Simulation summary

DFT-r2SCAN gives F6 Fe1 Fr1 (space group R-3m) (remark: without LO-TO splitting) a highest Γ-point phonon frequency of 681 cm-1.
GW (G0W0 from HSE06) predicts that Mg1 S4 Zn3 (space group P-4m2) has a calculated direct band gap of 4.228 eV. In experiments on Zn0.75Mg0.25S (alloy, P63mc), the band gap is 3.95 eV (film, 300 K, optical transmission).
DFT-HSE06 gives SrMn2C2 (space group I4/mmm) a formation energy of 0.34 eV/atom.
DFT (LDA) gives Al2 Br6 Pb1 (space group R3) a bulk modulus B of 12 GPa.